Calculated properties

GeSi2 [Cm, #8] (+1.6% uniaxial strain parallel to [010]) was studied in GFN1-xTB (tight binding), where its volume per atom equals 24.6 Å3/atom. Cd4P6ICl [C2, #5] (-0.8% equibiaxial strain in (010)) was studied in r²SCAN, where its volume per atom equals 23.3 Å3/atom. NiMgPCl [I-4m2, #119] was studied in GGA-PBE, where its volume per atom equals 17.9 Å3/atom. Within LDA, Sc2Cs2SO3 [R-3m, #166] is found to have a volume per atom of 25.7 Å3/atom. Ti2CaPbO6 [P4/mmm, #123] was studied in SevenNet-0 (machine-learned potential), where its volume per atom equals 12.1 Å3/atom. Within SevenNet-0 (machine-learned potential), Ni2CoFe [F-43m, #216] (at 9 GPa) is found to have a volume per atom of 10.3 Å3/atom. In3Ga2P4As [R3m] (at 2 GPa) was studied in MACE-MPA-0 (machine-learned potential), where its volume per atom equals 24.3 Å3/atom. Measurements on unstrained HgSe (F-43m) find a volume of 28.15 Å³/atom (diffraction). Within PET-MAD-S 1.6 (machine-learned potential), tiemannite (mercuric selenide) (+2.4% equibiaxial strain in (111)) is found to have a volume per atom of 30.6 Å3/atom. Measurements on TiGe2 (Fddd) find a volume of 15.97 Å³/atom (diffraction). TiGe2 (titanium digermanide) [P6/mmm, #191] was studied in GGA-PBE, where its volume per atom equals 16.8 Å3/atom. Within r2SCAN+rVV10, Ba5Cl2Br8 [P4/n, #85] is found to have a volume per atom of 34.3 Å3/atom. Experimentally, SrHCl (P4/nmm) has a volume of 19.50 Å³/atom (diffraction). SrHCl (strontium hydride chloride) [P4/nmm, #129] was studied in PBE+D3(BJ), where its volume per atom equals 19.2 Å3/atom. CuBaSeF [P4/nmm, #129] was studied in r2SCAN+D3(BJ), where its volume per atom equals 20.1 Å3/atom.